compound, space group, method, remark, result, experimental value
IrO2, I4/m, r2SCAN, -, cell volume per atom 13.3 Å^3/atom, IrO2 (P42/mnm): volume = 10.68 Å³/atom (diffraction)
BeF2, P6/m, r²SCAN+rVV10, -, total magnetic moment per atom 0.00 μB/atom, -
AlSn2TaO6, P-31c, HSE06, -, "computed smallest direct band-gap energy Eg,dir 4.08 eV; computed Eg^SOC 3.44 eV; density ρ 5.13 g cm⁻³; decomposition energy (negative if stable) 34 meV per atom", -
Ge3 Ru2 Sc3, Cmcm, PBEsol, -, cell volume per atom 17.3 Å^3/atom, -
Al2 Cu9 Li1 Zn7, R3m, r2SCAN, -, heat of formation -0.14 eV per atom, -
PrThB4C4, P4/m, "PBEsol, at 300 K with vibrations", -, PBEsol volume at 300 K including vibrational effects 11.04 Å^3/atom, -
In1 Mg2 Zn1, Fm3̄m, r2SCAN, -, width of the hyperbolic energy window 0.00 eV; CIELAB lightness 88; smallest principal plasma frequency ħω_p 8.94 eV, -
K2YScO4, C2/m, r2SCAN, -, cell volume per atom 14.8 Å^3/atom, -
Ge1 Mo2 O8 Zn2, P6₃cm, r2SCAN, -, total magnetic moment per atom 0.00 μB/atom, -
fluorite calcium fluoride, -, r²SCAN+rVV10, -, density ρ 3.26 g cm⁻³; decomposition energy (negative if stable) -1385 meV per atom; energy of cohesion 5.62 eV per atom, "density = 3.18 g/cm³ (cubic, 293 K), cohesive energy = 370 kcal/mol (total bonding energy per mole of formula units)"
Cu1 La1 Sn3, I4mm, r2SCAN, -, heat of formation -0.36 eV per atom, -
Br3 I1 Zn1, Fddd, a fit to the RPA's screening (on r²SCAN's bands), -, reciprocal screening length 1.14 Å⁻¹, -
Al1 Be2 F7, R3̄, r²SCAN+rVV10, without LO-TO splitting, highest phonon wavenumber at q = 0 (without LO–TO splitting) 895 cm^-1, -
I2 O21 Zn14, P3̄, r2SCAN, -, density ρ 6.32 g cm⁻³; energy of cohesion 3.43 eV per atom; D(EF) 0.103 per eV per atom, -
Ac1 Ca1 Sb1, I4/mmm, PBEsol, -, electron-phonon-coupling-weighted log-average phonon energy 9.0 meV; electron–phonon coupling constant times mean square phonon energy 35 meV², -
YRhGeH, P-6m2, r2SCAN, -, cell volume per atom 15.0 Å^3/atom, -